Compound	Symmetry	Case	Functional	Remark	Result	measured
HfIn₃N₄	Pm3̄m	-	DFT-PBEsol	-	lowest optical phonon at the zone centre (negative if imaginary) 101.3 cm⁻¹	-
BaInAs	P3m1	-	DFT-PBE	-	elastic constant C13 25.70 GPa; elastic constant C33 43.10 GPa; elastic constant C44 25.55 GPa	-
ordered MoS₀.₅SeTe₀.₅	P2₁/m	under biaxial strain of +1.2% in the (001) plane	r2SCAN+D3(BJ)	-	mean electron mass 0.74 electron masses	-
Co3PdSi4	R3	+1.5% uniaxial strain along [0001]	GFN1-xTB (tight binding)	-	energy relative to the unstrained cell 1.094 meV/atom; uniaxial stress, positive in tension 1.794 GPa	-
SrCaHfAlO₆	F4̄3m	-	DFT-PBE	-	lattice constant a 7.901 Å; density 5.780 g/cm³; mean distance to the nearest neighbour 2.091 Å; shortest distance from O to its first shell of neighbours 1.895 Å; longest distance from O to its first shell of neighbours 2.056 Å	-
wurtzite AlAs	-	-	DFT-PBEsol	doubtful	volume 22.9 Å³ per atom	AlAs (F-43m): volume 22.67 Å³/atom (diffraction)
RhCo₂Ag	P3m1	-	revPBE	doubtful: it includes the strain energy of another functional's geometry	energy of formation 0.18 eV per atom	-
In4Te2SeS	P3m1	-0.75% biaxial strain in the (0001) plane	HSE06@PBE	-	theoretical band gap 0.87 eV	-
AlBN2	Pmm2	at 6 GPa	GW (G0W0@PBEsol)	-	theoretical band gap 3.85 eV	-
ordered Ge₀.₁Si₀.₉	I4̄m2	-	revTPSS	-	theoretical band gap 0.48 eV	-
wurtzite AlSb	-	-	DFT (LDA)	without LO-TO splitting	top optical phonon 326 cm⁻¹	AlSb (F-43m): highest zone-centre phonon 319 cm⁻¹ (infrared reststrahlen reflectivity)
ordered InP₀.₅As₀.₅	P4̄m2	under biaxial strain of -1% in the (110) plane	DFT-PBE	-	lattice constant a 4.299 Å; lattice constant c 6.010 Å; density 5.018 g/cm³; mean distance to the nearest neighbour 2.608 Å; shortest distance from P to its first shell of neighbours 2.593 Å; longest distance from P to its first shell of neighbours 2.593 Å	-
Pb₃PSb	P3m1	under 2 GPa	DFT-PBEsol	-	volume 28.2 Å³ per atom	-
Sb4Se3Te3	Pmn21	+0.5% biaxial strain in the (010) plane	PBE+D3(BJ)	-	lattice constant a 4.134 Å; lattice constant b 12.05 Å; lattice constant c 11.64 Å; density 6.341 g/cm³; mean distance to the nearest neighbour 2.787 Å; shortest distance from Sb to its first shell of neighbours 2.640 Å	-
TiMoC	I4̄m2	under biaxial strain of +0.5% in the (001) plane	PET-OMat-S (machine-learned potential)	-	volume 13.0 Å³ per atom	-
Pt3SeS5	-	sheet, +2.25% biaxial strain in its plane	RPBE	-	theoretical smallest direct gap 1.765 eV	-
ordered NiSi₀.₇₅Ge₀.₂₅	Pm	under biaxial strain of -3.6% in the (010) plane	DFT-r2SCAN	doubtful	energy relative to the unstrained cell 18.23 meV/atom	-
Bi₂O₂Se	I4/mmm	under biaxial strain of +0.8% in the (110) plane	DFT-PBEsol	-	lattice constant a 3.884 Å; lattice constant c 12.25 Å; density 9.508 g/cm³; mean distance to the nearest neighbour 2.510 Å; shortest distance from Se to its first shell of neighbours 3.264 Å; longest distance from Se to its first shell of neighbours 3.884 Å	unstrained Bi2O2Se (tetragonal layered, I4/mmm): a = 3.88, c = 12.16 Å
L10 NiPt	P4/mmm	-	EAM (force field)	-	elastic constant C44 87.46 GPa; Poisson's ratio (Hill average) 0.378; longitudinal speed of sound in a polycrystal 4.171 km/s; transverse speed of sound in a polycrystal 1.849 km/s; elastic Debye temperature 267.0 K	-
Pb₅SiC₂	P3m1	under biaxial strain of -0.75% in the (0001) plane	DFT-r2SCAN	-	volume 23.2 Å³ per atom	-
LiCuB₂Si₂	P3̄m1	under 3 GPa	r2SCAN+D4	-	density of states within about 0.2 eV of the Fermi level 0.145 states/eV per atom	-
HgBe₃S₂Se₂	Pmm2	under biaxial strain of +1% in the (010) plane	DFT-PBEsol	-	energy relative to the unstrained cell 1.620 meV/atom; mean in-plane stress, positive in tension 1.574 GPa	-
ordered Ta₀.₅Nb₀.₅VSi₂	Pmmm	under 2.5 GPa	DFT-PBE	-	density of states within about 0.2 eV of the Fermi level 0.609 states/eV per atom	-
Li₃As	P6₃/mmc	-	MACE-MPA-0 (machine-learned potential)	without LO-TO splitting	top optical phonon 414 cm⁻¹	-